DFT results

## Li2AgAuPd2O4 (Pmm2), 1/1 SL
SevenNet-0 (machine-learned potential) results
V/N: 12.7 Å^3/atom

## Ti2TaCrC2 (P63/mmc)
PET-OMat-S (machine-learned potential) results
V/N: 12.5 Å^3/atom

## MoWGe2Si2 (C2/m), 2/2 SL
PET-OMat-S (machine-learned potential) results
V/N: 14.5 Å^3/atom

## InSn (P3m1), 2/2 SL
r²SCAN results
V/N: 27.0 Å^3/atom

## HfZrCN (Pm), 2/2 SL
PET-MAD-S 1.6 (machine-learned potential) results
V/N: 12.4 Å^3/atom

## V3Mn3SnPb (P-6m2), 1 + 1 superlattice
PET-OMat-S (machine-learned potential) results
V/N: 14.8 Å^3/atom

## ordered In0.5Al0.5N (P3m1)
GGA-PBEsol results
V/N: 12.9 Å^3/atom

## HfTiSiGe (Pm)
r²SCAN results
V/N: 16.4 Å^3/atom

## Ta (Im-3m)
r²SCAN results
V/N: 18.1 Å^3/atom
experiment: volume = 18.06 Å³/atom (diffraction)

## Li4Ag2BiSb (P-4m2), 1/1 SL
r²SCAN results
V/N: 18.7 Å^3/atom

## GaBP2 (P3m1)
GGA-PBEsol results
V/N: 15.6 Å^3/atom

## ordered CdS0.5Se0.5 (P63mc)
r²SCAN results
V/N: 27.1 Å^3/atom

## Ta4CN2 (I-4m2)
GGA-PBEsol results
V/N: 11.8 Å^3/atom

## HfSnCO (R3m)
r²SCAN results
V/N: 17.0 Å^3/atom

## HfCl4 (P2/c)
PBE+D3(BJ) results
V/N: 27.3 Å^3/atom
experiment: volume = 27.35 Å³/atom (diffraction)

## ordered Cd0.5Hg0.5Se (P3m1), 1/1 SL
optB88-vdW results
V/N: 29.4 Å^3/atom

## CaIn2 (Fd-3m)
r²SCAN results
V/N: 26.9 Å^3/atom

## ordered LiBr0.5Cl0.5 (R-3m), 2/2 SL
r²SCAN results
V/N: 18.6 Å^3/atom

## BaSrMg4Bi4 (P-3m1), 2/2 SL
GGA-PBE results
V/N: 33.8 Å^3/atom

## V (Im-3m)
r²SCAN results
V/N: 13.3 Å^3/atom
experiment: volume = 13.83 Å³/atom (diffraction)

## NiPd (P4/nmm), 2/2 SL
GGA-PBE results
V/N: 13.2 Å^3/atom

## Zr2TaTiSi4 (Pm), 1/1 SL
GGA-PBEsol results
V/N: 16.0 Å^3/atom

## CdZnSSe (R3m)
PET-OMAD-S (machine-learned potential) results
V/N: 23.5 Å^3/atom

## cadmoselite (CdSe)
GGA-PBEsol results
V/N: 28.0 Å^3/atom
experiment: volume = 28.05 Å³/atom (diffraction)